Simulation summary

## tetragonal Pb2SnHf3O9 in P4/mmm
PBE results
average volume per atom: 14.3 Å^3/atom

## tetragonal TlScTe2 in P4/mmm, on the lattice of TlGaTe2
PBEsol results
average nearest-neighbor distance: 3.098 Å
average distance from the Sc site to its 10 nearest neighbors: 3.353 Å

## TaAg3 in Pm-3m
LDA results
average volume per atom: 16.6 Å^3/atom

## cubic perovskite YAlO3, at 20 GPa
HSE06@PBE results
calculated smallest valence-to-conduction band gap at the same k-point: 5.469 eV

## cubic Au3Ga in Pm-3m
PET-OMAD-S (machine-learned potential) results
average volume per atom: 16.7 Å^3/atom

## In6TeSe2S3 in Cm, -3.6% uniaxial strain along [100], other dimensions held
r²SCAN+D3(BJ) results
electron band mass: 0.14 mₑ

## CdZnS2 in P3m1, +1.2% biaxial strain in the (0001) plane
mBJ results
calculated band gap: 2.94 eV

## monoclinic SbInP2 in Cm
PBEsol results
formation energy per atom: 0.10 eV/atom

## Hf3TiCN3 in I4mm
PBEsol results
mean density of states in a window of roughly ±0.2 eV centred on EF: 0.291 states/eV per atom

## monoclinic AgP2 in P21/c, +1% biaxial strain in the (001) plane
HSE06@PBE results
calculated band gap: 1.13 eV

## NiCrS2Br2, sheet
PBEsol results
mean density of states in a window of roughly ±0.2 eV centred on EF: 0.440 states/eV per atom
largest single-site spin moment (m_max): 2.503 μB

## hexagonal CdSiSe2 in P-6m2
r²SCAN results
mean density of states in a window of roughly ±0.2 eV centred on EF: 0.226 states/eV per atom

## rhombohedral InBAsBi in R3m
RPBE+D3 results
mean density of states in a window of roughly ±0.2 eV centred on EF: 0.054 states/eV per atom

## β-NbNO, +1.5% biaxial strain in the (001) plane
r²SCAN+rVV10 results
electron band mass: 1.21 mₑ

## monoclinic SnSi3C2Ge2 in Cm, +1% biaxial strain in the (010) plane, other dimensions held
PBE results
average nearest-neighbor distance: 2.099 Å
min. Ge–1NN distance: 2.516 Å
maximum first-shell Ge–neighbour separation r_max: 3.057 Å

## otavite (CdCO3) in R-3c, -3.6% biaxial strain in the (10-10) plane
PET-OMat-S (machine-learned potential) results
average volume per atom: 11.6 Å^3/atom
experimental value: unstrained CdCO3 (R-3c): volume 11.39 Å³/atom (diffraction)